We ran PET-OMat-S (machine-learned potential) on Mn9SiGe2 [P-3m1] and found that its volume is 12.1 Å³/atom.
When CaTiN2 [Pmmn] is calculated with r2SCAN+rVV10, the volume is 13.2 Å³/atom. As measured, CaTiN2 (Pmmn) has a volume of 13.41 Å³/atom (293 K, diffraction).